DFT results

| Crystal | Space group | System | observed | Functional | Remark | Result |
|---|---|---|---|---|---|---|
| ordered Mg0.5Hg0.5S | No. 160 | - | - | revPBE+D3(BJ) | - | calculated Eg^dir 0.932 eV |
| Mn2NiGaN | No. 123 | - | - | DFT-PBEsol | - | V/N 11 Å³ per atom |
| Bi2RuFeO6 | R3 | - | - | RPBE | not the ground state; doubtful: it includes the strain energy of another functional's geometry | E_f -0.9 eV/atom |
| 3R-MoTe2 | - | - | MoTe2 (P63/mmc): highest zone-centre phonon 290 cm⁻¹ (micro-Raman) | r2SCAN+rVV10 | without LO-TO splitting | ω_max(Γ) 289 cm^-1 |
| Na3V6N11 | No. 100 | at 2.5 GPa | - | HSEsol | - | calculated Eg^dir 2.062 eV |
| La2NiZnO6 | No. 148 | +1.5% uniaxial strain along [0001] | - | DFT-PBEsol | - | E_strain 1.529 meV per atom; uniaxial stress (+ tensile, − compressive) 3.000 GPa |
| CuTaO3 | No. 167 | - | - | SevenNet-l3i5+D3(BJ) (machine-learned potential) | - | bulk modulus K 220 GPa |
| MgFe3Se4 | No. 115 | spins alternating (110) planes | - | rev-vdW-DF2 | - | ρ 5.026 g/cm^3; avg. NN distance rNN 2.439 Å |
| LuScO2Br2 | No. 99 | - | - | TASK | - | electron band mass 2.30 mₑ |
| Ta2NbC3 | No. 164 | at 6 GPa | - | DFT-PBE | - | lattice parameter a 3.149 Å; cell length c 7.711 Å; ρ 12.31 g/cm^3; avg. NN distance rNN 2.220 Å; shortest Nb–X distance (X in the first shell) 2.235 Å; first-shell Nb bond distance (max.) 2.235 Å |
| PdTaNbS6 | No. 8 | - | - | vdW-DF2 | - | N(E) within ~0.2 eV of EF 0.153 states/eV per atom |
| WRuIr2O8 | No. 65 | -1% biaxial strain in the (100) plane | - | MACE-MPA-0 (machine-learned potential) | - | V/N 11 Å³ per atom |
| ReBiO4 | No. 63 | - | - | rSCAN | - | N(E) within ~0.4 eV of EF 0.230 states/eV per atom |
| Mn3IrAl3Sn | P-6m2 | - | - | MACE-MPA-0 (machine-learned potential) | - | lowest optical phonon frequency at Γ (imaginary shown as negative) 21.72 cm^-1 |
| FeBiGaO4 | No. 74 | - | - | PBE+U | - | lattice parameter a 6.405 Å; length of lattice vector b 6.526 Å; cell length c 8.976 Å |
| CdSn5Se6 | No. 35 | +0.5% uniaxial strain along [010] | - | rVV10 | - | N(E) within ~0.4 eV of EF 0.179 states/eV per atom; E_strain 0.088 meV per atom; uniaxial stress (+ tensile, − compressive) 0.230 GPa |
| KLaIrO4 | No. 107 | +1.5% biaxial strain in the (110) plane | - | SevenNet-l3i5 (machine-learned potential) | - | E_strain 3.638 meV per atom; average in-plane stress (σxx + σyy)/2 (tensile > 0) 2.679 GPa |
| ordered Ge1.5Si1.5N4 | No. 44 | +2.25% uniaxial strain along [100], other dimensions held | - | PBE+D3(BJ) | doubtful | directional harmonic mean hole mass ⟨1/mh*⟩⁻¹ 0.787 mₑ |
| AlBN2 | No. 187 | - | - | PBE+D3(BJ) | - | lattice parameter a 2.868 Å; cell length c 6.827 Å; ρ 2.246 g/cm^3; avg. NN distance rNN 1.656 Å |
| YSi2NbO8 | No. 82 | -2.4% biaxial strain in the (001) plane | - | DFT-PBE | - | V/N 10 Å³ per atom |
| YScSi2O7 | No. 5 | - | - | DFT-PBEsol | - | V/N 12 Å³ per atom |
| AgCuS | No. 63 | +3% biaxial strain in the (001) plane, other dimensions held | unstrained AgCuS (room-temperature orthorhombic (beta), Cmc21): band gap 0.9 eV (optical diffuse reflectance) | revTPSS | - | calculated band gap Eg 0.3 eV |
| Rb4ZrSe4 | No. 215 | -2% biaxial strain in the (110) plane | - | PET-OMat-S (machine-learned potential) | - | V/N 39 Å³ per atom |
| TiSnS4 | No. 164 | +2.4% biaxial strain in the (0001) plane | - | DFT-HSE06 | doubtful: the step to a band edge, which was taken from another method's bands, may not hold here | calculated band gap Eg 1.0 eV |
| γ-Si3N4 | - | - | Si3N4 (amorphous): electron mass 0.5 m_e (film, approximate value) | DFT-PBE | - | electron band mass 0.38 mₑ |
| Co4N | Pm-3m | - | - | DFT-PBEsol | - | bulk modulus K 253 GPa |
| PbSnO3 | No. 38 | -3% uniaxial strain along [001] | unstrained PbSnO3 (Fd-3m): band gap 2.8 eV (powder, UV-vis diffuse reflectance) | GW (G0W0@PBEsol) | - | calculated Eg^dir 3.265 eV |
| Al3AsSb2 | P3m1 | - | - | DFT-PBE | - | E_f -0.2 eV/atom |
| Mg2ZnCl6 | No. 12 | -1% biaxial strain in the (100) plane | - | HSE06@PBE | - | calculated Eg^dir 6.188 eV |
| MnCoSb | No. 216 | - | - | DFT-PBE | - | lattice parameter a 11.62 Å |
| ordered Hf0.5Zr0.5N | No. 187 | +0.75% biaxial strain in the (10-10) plane | - | DFT-PBEsol | - | V/N 12 Å³ per atom |
| ordered WS1.5Se0.5 | No. 8 | +2% biaxial strain in the (100) plane, other dimensions held | - | PBE0 | - | calculated Eg^dir 2.748 eV |